Simulation summary

* C15 NdPt2: r2SCANh heat of formation -1.2 eV/atom; vs measured: formation enthalpy = -293.8 kJ/mol (powder, direct synthesis calorimetry)
* gadolinium orthoferrite (GdFeO3): PBEsol+U, on the crystal relaxed again in that, with a U of 3.5 eV on Fe (remark: the highest of several in any direction) Γ-point LO phonon wavenumber 604 cm^-1
* L21 Ni2NbAl: HSE06 hybrid DFT mean atomic volume 13 Å³/atom
* tetragonal Nb5Ge3: r2SCAN meta-GGA a-axis lattice constant 10.189 Å, lattice constant c 5.139 Å; vs measured: a = 10.14, c = 5.15 Å (W5Si3 type)
* rock-salt SnTe in Fm-3m: vdW-DF-cx isotropic shear modulus 30.2 GPa, Young's modulus of a randomly oriented polycrystal 74.4 GPa, aggregate Poisson's ratio 0.232, elastic constant C11 137 GPa, elastic constant C12 0.8 GPa, elastic constant C13 0.8 GPa; vs measured: shear modulus = 19.7 GPa (ultrasonic pulse echo), Young's modulus = 51.2 GPa (ultrasonic pulse echo), Poisson's ratio = 0.3 (ultrasonic pulse echo), C11 = 109.3 GPa (298 K), C12 = 2.1 GPa (cubic, 293 K)
* TlHgCl3 in Pnma: r2SCAN meta-GGA mean atomic volume 29 Å³/atom
* CsTbCdSe3 in Cmcm: revPBE+D3 heat of formation -1.3 eV/atom
* Rb2CO3 (dirubidium carbonate) in P21/c: HSEsol mean atomic volume 18 Å³/atom; vs measured: volume = 17.97 Å³/atom (diffraction)
* cubic cadmium(II) telluride: HSE06 hybrid DFT heat of formation -0.6 eV/atom; vs measured: formation enthalpy = -22.1 kcal/mol (zincblende)
* sphalerite (zinc monosulfide): LAK incompressibility 76 GPa; vs measured: bulk modulus = 77.1 GPa
* A15 Ti3Ir: DFT (PBEsol) longitudinal sound velocity 4.63 km s⁻¹, transverse speed of sound 1.16 km s⁻¹, Debye temperature (ΘD) 158 K; vs measured: Debye temperature = 238 K (calorimetric, specific heat)
* PbCuAsS3 in Pmn21: HSE06+D3 heat of formation -0.4 eV/atom
* ZnCr2O4 (zinc chromite) in Fd-3m: rev-vdW-DF2 spin magnetic moment μS on the chromium atom 2.33 μB
* olivine lithium magnesium orthophosphate: r2SCAN+D3 theoretical minimum direct band gap 6.59 eV
* orthorhombic lanthanum scandium oxide in Pnma: HSE06 hybrid DFT theoretical minimum direct band gap 5.87 eV; vs measured: band gap = 6.0 eV (onset of optical conductivity)
* GdVO4 (gadolinium orthovanadate) in I41/amd: AM05 incompressibility 127 GPa; vs measured: bulk modulus = 114.6 GPa (powder, ultrasonic measurements)
* red bronze KMo3O9 in C2/m: vdW-DF-cx mean atomic volume 14 Å³/atom; vs measured: volume = 13.59 Å³/atom (diffraction)
* BeSO4 (anhydrous beryllium sulfate) in I-4: HSE06 hybrid DFT mean atomic volume 12 Å³/atom; vs measured: volume = 11.59 Å³/atom (diffraction)
* MnI2 (manganous iodide) in P-3m1: rVV10 mean atomic volume 34 Å³/atom
* alpha-Bi2O2(SeO3) in Aem2: RPBE (remark: it relaxed far from the starting structure) a-axis lattice constant 12.475 Å, b-axis lattice constant 17.159 Å, lattice constant c 5.654 Å; vs measured: a = 11.425, b = 16.244, c = 5.487 Å (293 K, diffraction, on the paper's own axes)
* YbPO4 in I41/amd: RPBE a-axis lattice constant 7.045 Å, lattice constant c 6.091 Å; vs measured: a = 6.824, c = 5.98 Å (zircon)
* C14 Laves phase NbFe2 in P63/mmc: r2SCAN-L mean atomic volume 13 Å³/atom
* HgIn2Te4 in I-42m: optB88-vdW isotropic shear modulus 13.1 GPa, Young's modulus of a randomly oriented polycrystal 33.9 GPa, aggregate Poisson's ratio 0.292, elastic constant C11 39.0 GPa, elastic constant C12 26.0 GPa, elastic constant C13 20.1 GPa; vs measured: C11 = 43.1 GPa (defect stannite, single crystal, ultrasonic pulse superposition), C12 = 25.4 GPa (defect stannite, single crystal, 77 K, ultrasonic), C13 = 21.8 GPa (defect stannite, single crystal, 77 K or room temperature, ultrasonic pulse superposition)
* Ba3V2O8 in R-3m: r2SCAN+D3 (remark: the highest polar mode's) zone-centre transverse optical phonon frequency 876 cm^-1